Simulation summary

theta-aluminum(III) oxide, uniaxial [100] strain of +1.6%; PBEsol; calculated bandgap energy: 4.5 eV; vs lab value: unstrained Al2O3 (θ, C2/m): band gap = 7.4 eV
tetragonal zinc cadmium indium sulfide (ZnCd₄In₂S₈) [I4̄m2]; PET-OMAD-S (machine-learned potential); cell volume per atom: 24 Å³/atom
orthorhombic ZnSbS [Pmn2₁]; AM05; average DOS within approximately ±0.2 eV of the Fermi level: 0.117 states/eV per atom
tetragonal cesium silver calcium telluride (CsAgCaTe₂) [I4̄m2]; PBEsol; cell volume per atom: 35 Å³/atom
Pt6Te3Se [R3]; MACE-MPA-0 (machine-learned potential); Hill-averaged shear modulus GH: 22.41 GPa; Young's modulus (Voigt–Reuss–Hill average): 62.28 GPa; c11: 127.9 GPa; c12: 75.77 GPa; c13: 63.23 GPa; c33: 197.0 GPa
B4AlSb3As2 [Imm2]; PBEsol; cell volume per atom: 18 Å³/atom
GeF2 [P212121]; LDA (remark: without LO-TO splitting); highest Γ-point phonon frequency: 458 cm-1
A15 Cr₃Pt [Pm3̄n]; PET-MAD-S 1.6 (machine-learned potential) (remark: without LO-TO splitting); highest Γ-point phonon frequency: 232 cm-1
LiTlCl2 [Cmcm]; r2SCAN; hole eff. mass (directional harmonic avg.): 1.083 mₑ
rhombohedral Pb₃Sn₂S₃Se₂ [R3m], at 0.5 gigapascals; HSE06; cell volume per atom: 27 Å³/atom
rhombohedral Ge₄P₅N₃ [R3]; PBEsol; incompressibility: 91 GPa
Sc4InN5 [Immm]; r2SCAN (remark: without LO-TO splitting); highest Γ-point phonon frequency: 636 cm-1
orthorhombic Ti-Nb-Ru-Al compound TiNbRu₃Al [Amm2]; PET-MAD-S 1.6 (machine-learned potential); lowest zone-centre optic mode frequency (negative when imaginary): 124.7 cm-1
rhombohedral gallium lead bromide (Ga₂PbBr₆) [R3], biaxially strained by -4.5% in the (0001) plane; mTASK; calculated minimum direct energy gap: 4.412 eV
rhombohedral CdB₂GeO₆ [R3̄], using the MgB₂GeO₆ cell parameters; AM05; calculated bandgap energy: 4.3 eV
hexagonal lithium niobite [P6₃/mmc], biaxially strained by -1% in the (101̄0) plane; PET-OMat-S+D3(BJ) (machine-learned potential); cell volume per atom: 9 Å³/atom; vs lab value: unstrained LiNbO2 (P63/mmc): volume = 9.66 Å³/atom (diffraction)